vanadium dioxide (VO2) (Imma)
functional: DFT-PBEsol
mean atomic volume: 15.5 Å^3/atom
observed: VO2 (P21/c): volume = 9.84 Å³/atom (diffraction)

InGa3Al2N6 (P-4m2), (001)-plane biaxial strain: +3%
functional: DFT-PBE
min. optical phonon freq. at Γ (imag. as negative): 96.42 cm^-1
average ε∞: 6.199

cubic cesium lead tribromide
functional: HSE06@PBE
theoretical band-gap energy: 2.11 eV

CoNiAl2 (P4/mmm), -3.6% biaxial strain in the (110) plane, other dimensions held
functional: DFT-PBEsol
density of states N(E) averaged over approximately EF ± 0.2 eV: 0.580 states/eV per atom
average Fermi velocity: 4.219 10⁵ m/s
maximum spin magnetic moment on a single atom: 0.000 μ_B
E_strained − E_unstrained: 38.55 meV atom⁻¹
average in-plane stress (tensile positive): -15.94 GPa